Simulation summary

r2SCAN meta-GGA predicts that Hf₇NbN₈ [Fm3̄m, cubic] has a magnetic moment per atom of 0.00 Bohr magnetons per atom. In the lab, CrSBr (Pmmn) shows a saturation moment per atom of 0.9167 μB (orthorhombic layered van der Waals, single crystal, in a saturating field, magnetization). r2SCAN+rVV10 predicts that CrSBr [Pmmn] (remark: the magnetic order is undecided) has a magnetic moment per atom of 1.00 Bohr magnetons per atom. r2SCAN meta-GGA gives MnCo3Si4 [R3] a magnetic moment per atom of 0.25 Bohr magnetons per atom. r2SCAN+rVV10 gives rock-salt magnesium selenide [Fm3̄m, cubic] a magnetic moment per atom of 0.00 Bohr magnetons per atom. r2SCAN meta-GGA gives LiCu₂Sn [P6₃/mmc, hexagonal] a magnetic moment per atom of 0.00 Bohr magnetons per atom. r2SCAN meta-GGA gives MgB₂C₂ [Ibam, orthorhombic] a magnetic moment per atom of 0.00 Bohr magnetons per atom. HSE06 hybrid DFT predicts that AgMg₂InSe₄ [Cm, monoclinic] has a magnetic moment per atom of 0.00 Bohr magnetons per atom. r2SCAN+rVV10 gives ScAgPo₂ [P3m1, trigonal] a magnetic moment per atom of 0.00 Bohr magnetons per atom. HSE06 hybrid DFT gives stannite-type Cu₂CdSiTe₄ a magnetic moment per atom of 0.00 Bohr magnetons per atom. DFT (PBEsol) gives Pd₂Bi [I4/mmm, tetragonal] a magnetic moment per atom of 0.00 Bohr magnetons per atom. r2SCAN meta-GGA gives ScCrC2 [P63/mmc] a magnetic moment per atom of 0.00 Bohr magnetons per atom. r2SCAN+rVV10 predicts that Ag₄SnSe₅ [P2₁/c, monoclinic] has a magnetic moment per atom of 0.00 Bohr magnetons per atom.